Formula	Symmetry	System	Theory	Result	measured
wurtz-stannite Cu2CdSiSe4	-	-	DFT-r2SCAN	electron effective mass m* 0.13 m0	-
Ca3Sb2Te2S4	R-3m, #166	-	DFT-HSE06	calculated band-gap energy 1.54 eV	-
cuprite copper(I) oxide	-	temperature: 300	Boltzmann equation in PET-MAD, on a structure that the potential relaxed and DFT didn't	off-diagonal fraction κ_OD/κ_L at 300 K (phonon Boltzmann transport, MLFF) 6 %; relative contribution of four-phonon processes to the scattering of heat-carrying modes at 300 K, from the Boltzmann transport equation with a machine-learned potential 32 %; Λ at κ_cum/κ_L = 0.5 (MLP-based phonon BTE, 300 K) 6.3 nm	-
WSe2	C2/m	-	r²SCAN+rVV10	atomic volume 21.3 Å³/atom	WSe2 (P63/mmc): volume 20.26 Å³/atom (diffraction)
SrNi3Ge2	P63/mmc, #194	-	r²SCAN+rVV10	mass density 6.92 g/cm3; signed distance to the hull of all other phases (positive above) 2 meV/atom; cohesive energy 4.60 eV per atom; DOS at the Fermi level 0.43 per eV per atom	-
sodium thiocyanate	R3m, #160	-	DFT-r2SCAN	mass density 1.72 g/cm3; signed distance to the hull of all other phases (positive above) 113 meV/atom; cohesive energy 4.50 eV per atom	NaSCN (rhombic, Pnma): density 1.73 g/cm³ (293 K)
AuGaS3	Pmma, #51	-	HSE06+D3	atomic volume 21.0 Å³/atom	-
Rb2LiSc(BO3)2	P-3m1, #164	-	DFT-HSE06	atomic volume 12.4 Å³/atom	-
YPtSi	P-6m2, #187	-	r²SCAN with spin-orbit coupling	r2SCAN average energy separation of spin-split bands at the Fermi level 161 meV	-
Li4BaCaPt4	P4/mmm, #123	-	DFT-r2SCAN	E_f -0.69 eV per atom	-
ScNi2Cu2	I4/mmm	-	DFT-r2SCAN	mass density 7.52 g/cm3; cohesive energy 4.36 eV per atom; DOS at the Fermi level 0.52 per eV per atom	-
boron phosphide	R3m, #160	-	DFT-r2SCAN	hole density-of-states effective mass 0.737 m0; splitting between the top two valence bands at the VBM 0.00 eV	-
lead hexaselenohypodiphosphate	R-3, #148	-	r²SCAN+rVV10	DOS effective mass of electrons m_de 0.42 m0; electron effective mass in the lightest direction 0.27 m0; electron effective mass in the heaviest direction 1.22 m0; vertical energy gap from the conduction band edge to the next band up 0.91 eV; hole density-of-states effective mass 2.74 m0; minimum eigenvalue of the hole effective-mass tensor 0.74 m0	-
AgInGeSe4	I-4, #82	-	r²SCAN+rVV10	mass density 5.59 g/cm3; signed distance to the hull of all other phases (positive above) -16 meV/atom; cohesive energy 3.39 eV per atom	-
AlB2-type titanium diboride	-	-	anisotropic Eliashberg theory in PBEsol	anisotropic Eliashberg T_c 0.0 K	-
Zr2NbCu	P4/mmm, #123	-	DFT-r2SCAN	mass density 7.50 g/cm3; DOS at the Fermi level 1.022 per eV per atom	-